Computed values

| Compound | Space group | System | Functional | Computed energy band gap [eV] | experiment |
|---|---|---|---|---|---|
| ceria (CeO₂) | Fm-3m | - | DD-r2SCANH | 3.28 | band gap 3.2 eV (bulk) |
| PdAlO2 | R-3m | - | vdW-DF-cx | 0.00 | - |
| Al5P4As | Imm2 | at 8 GPa | PBEsol+D3(BJ) | 1.05 | - |
| hexagonal ZrTaAs₂ | P-6m2 | - | r2SCAN+rVV10 | 0.00 | - |
| rhombohedral CsYIn₂I₆ | R3 | - | DD-PBE0 | 3.64 | - |
| Y2HfP3 | I4/mmm | - | hybrid DFT (HSE06) | 0.00 | - |
| B6Sb5P | P31m | +1.5% shear strain between [11-20] and [0001] | rev-vdW-DF2 | 0.78 | - |
| rhombohedral SrBi₂TiO₆ | R3 | under 4 GPa | r2SCANh | 3.85 | - |
| tetragonal Pd₃Ag | I4/mmm | - | HISS | 0.00 | - |
| tetragonal Sc₃ZrSn₂ | P-4m2 | - | MS0 | 0.00 | - |
| AgCuAsO4 | I-4 | +4.5% shear strain between [100] and [001] | r2SCAN-L | 0.25 | - |
| orthorhombic BaCa₂O₃ | Immm | - | hybrid DFT (HSE06) | 3.90 | - |
| hexagonal GaAl₂N₃ | P6₃mc | under 16 GPa | DFT (r2SCAN) | 4.27 | GaAl2N3 (alloy, P63mc): band gap 4.87 eV (film, optical transmittance and reflectance) |
| trigonal InAl₂N₃ | P3m1 | +0.75% isotropic strain within the (10-10) plane | hybrid DFT (HSE06) | 2.05 | - |
| Be6S5O | P31m | - | r2SCANh | 4.50 | - |
| tetragonal SbNbO₄ | I4₁/a | - | hybrid DFT (HSE06) | 2.85 | SbNbO4 (Pna21): band gap 3.12 eV (powder) |